Calculated properties

With PET-MAD-S 1.6 (machine-learned potential), we obtain for LaY2In (P4/mmm) a volume of 31.3 Å³/atom. With DFT-LDA, we obtain for V3PdCu (I4mm) a volume of 12.6 Å³/atom. With WC, we obtain for LaAuSn (P63/mmc) a volume of 25.9 Å³/atom. With HISS, we obtain for Al7NP3As3 (R3m) a volume of 19.7 Å³/atom. Calculations on Si3C (C2/m) with hybrid DFT (HSE06) yield a volume of 14.9 Å³/atom. With r²SCAN+SOC, we obtain for HfNi4Ga (Cmmm) a volume of 12.8 Å³/atom. With hybrid DFT (HSE06), we obtain for ZnNi2Sb (Fm-3m) a volume of 13.6 Å³/atom. With DFT (PBEsol), we obtain for LiTlCl2 (Cmcm) a volume of 24.8 Å³/atom. With DFT (r2SCAN), we obtain for ScZnGa5 (P4/mmm) a volume of 17.6 Å³/atom. Calculations on Ta2TiWSi4 (Pmm2) with HISS yield a volume of 15.0 Å³/atom. Calculations on Cd4Hg3S6Se (R3m) (at 2 GPa) with HISS+SOC yield a volume of 24.8 Å³/atom. With hybrid DFT (HSE06), we obtain for TaNb3Mo4 (Pmmm) a volume of 16.5 Å³/atom. With PET-OMAD-S (machine-learned potential), we obtain for In4AlAs2P3 (Imm2) a volume of 25.4 Å³/atom. With HSE06+D3(BJ), we obtain for tantalum diselenide (TaSe2) (R-3m) a volume of 20.7 Å³/atom. Experimentally, TaSe2 (P63/mmc) has a volume of 21.58 Å³/atom (diffraction). With BEEF-vdW, we obtain for ScAlN2 (R3m) (+2% biaxial strain in the (0001) plane) a volume of 13.1 Å³/atom. Calculations on Fe4Al3Si (P4/mmm) with DFT (PBEsol) yield a volume of 11.1 Å³/atom.